{"formula": "Pb2BiNbO6", "sg": "P4/mmm", "case": "on the lattice of Ba2BiNbO6", "xc": "PBE", "D(E) averaged from about 0.2 eV below to about 0.2 eV above EF [states/eV per atom]": 0.175}
{"formula": "Sr3ZrSn2O9 (strontium zirconium tin oxide)", "sg": "No. 164", "xc": "PBE", "volumetric mass density [g/cc]": 5.789, "mean distance to the closest neighbouring atom [Å]": 2.223, "unit cell dimension a [Å]": 5.836, "unit-cell parameter c [Å]": 7.152, "Sr-site bond length averaged over the 12 nearest neighbours [Å]": 2.919}
{"formula": "GaInAsBi", "sg": "No. 156", "xc": "HSE06", "calculated band-gap energy [eV]": 0.00}
{"formula": "ZnCo2Ge (zinc cobalt germanide)", "sg": "No. 225", "case": "fixed MnCo2Ge cell", "xc": "r2SCAN", "D(E) averaged from about 0.2 eV below to about 0.2 eV above EF [states/eV per atom]": 0.493, "mean Fermi speed [10⁵ m/s]": 5.170, "electron spin polarization in an energy window around EF [%]": 23.63, "maximum atom-resolved spin moment [μB]": 0.591}
{"formula": "intermetallic NbMo2", "sg": "No. 164", "xc": "PBEsol", "unit cell dimension a [Å]": 3.030, "unit-cell parameter c [Å]": 6.187, "volumetric mass density [g/cc]": 9.614, "mean distance to the closest neighbouring atom [Å]": 2.673}
{"formula": "ScNi2F8 (scandium nickel fluoride)", "sg": "No. 121", "xc": "r2SCAN", "maximum atom-resolved spin moment [μB]": 2.020}
{"formula": "Ga4Te2SeS", "case": "sheet", "xc": "r2SCAN", "remark": "doubtful", "electron affinity (EA) [eV]": 3.93}
{"formula": "PbMgSSe", "sg": "No. 156", "xc": "PET-MAD-S 1.6 (machine-learned potential)", "C44 [GPa]": 33.90, "ν_VRH": 0.259, "polycrystalline longitudinal elastic wave velocity vl [km s⁻¹]": 4.014, "vt (polycrystal) [km s⁻¹]": 2.289, "elastic-constant Debye temperature TD [K]": 263.8}
{"formula": "SnP (tin monophosphide)", "sg": "No. 216", "xc": "r2SCAN", "D(E) averaged from about 0.2 eV below to about 0.2 eV above EF [states/eV per atom]": 0.987, "mean Fermi speed [10⁵ m/s]": 4.822}
{"formula": "valentinite (antimony(III) oxide)", "xc": "B3LYP", "calculated lowest direct band-gap energy E_dir [eV]": 3.423, "lab value": "band gap 3.32 eV (powder, UV-Vis diffuse reflectance)"}
{"formula": "TiWO5 (titanium tungsten oxide)", "sg": "No. 38", "xc": "PBEsol+U", "mean atomic volume [Å^3/atom]": 13.0}
{"formula": "4H-silver", "xc": "PET-OMAD-S (machine-learned potential)", "mean atomic volume [Å^3/atom]": 16.6, "lab value": "volume 18.04 Å³/atom (diffraction)"}
{"formula": "Ba2ZrTiO6 (barium zirconium titanium oxide)", "sg": "No. 225", "case": "at 6 gigapascals", "xc": "B3LYP", "calculated lowest direct band-gap energy E_dir [eV]": 4.260}
{"formula": "beta-lithium arsenate", "xc": "HSE06@PBE", "calculated band-gap energy [eV]": 6.06}
{"formula": "Pt4CuAl10", "sg": "I4/mmm", "case": "-1.2% uniaxial strain along [110]", "xc": "EAM (force field)", "energy difference ΔE with respect to the unstrained lattice [meV per atom]": 0.323, "uniaxial tensile stress (negative in compression) [GPa]": -0.534}
{"formula": "Ba2NiMoSe6 (barium nickel molybdenum selenide)", "sg": "No. 225", "xc": "WC", "remark": "doubtful", "total magnetic moment per atom [μ_B/atom]": 0.14}
{"formula": "BiSbCl", "sg": "No. 8", "xc": "HSE06@PBE", "calculated lowest direct band-gap energy E_dir [eV]": 0.562}
{"formula": "intermetallic Ba4MgCdSn2", "sg": "No. 166", "xc": "PBE", "mean atomic volume [Å^3/atom]": 38.6}
{"formula": "Cu2NI", "sg": "No. 119", "case": "at 8 gigapascals", "xc": "PBE", "D(E) averaged from about 0.2 eV below to about 0.2 eV above EF [states/eV per atom]": 0.624, "mean Fermi speed [10⁵ m/s]": 3.609}
{"formula": "zinc-blende gallium arsenide", "case": "+3% isotropic strain within the (001) plane", "xc": "optB88-vdW", "remark": "without LO-TO splitting", "highest optical phonon frequency at Γ [cm^-1]": 242, "lab value": "unstrained GaAs (F-43m): highest zone-centre phonon 269.1 cm⁻¹ (polycrystal, 295 K, micro-Raman)"}
{"formula": "GaAlP2", "sg": "P-4m2", "case": "+2% biaxial strain in the (001) plane", "xc": "PET-OMAD-S (machine-learned potential)", "mean atomic volume [Å^3/atom]": 20.7}
{"formula": "Sc3GaAl2N6 (scandium gallium aluminum nitride)", "sg": "No. 38", "xc": "HSE06", "calculated lowest direct band-gap energy E_dir [eV]": 2.834}
{"formula": "TiWAl2", "sg": "I4/mmm", "xc": "EAM (force field)", "lowest optical phonon frequency at Γ (imaginary shown as negative) [cm^-1]": 118.2}
{"formula": "PtNi3Ge4 (platinum nickel germanide)", "sg": "No. 6", "xc": "PBEsol", "D(E) averaged from about 0.2 eV below to about 0.2 eV above EF [states/eV per atom]": 0.356}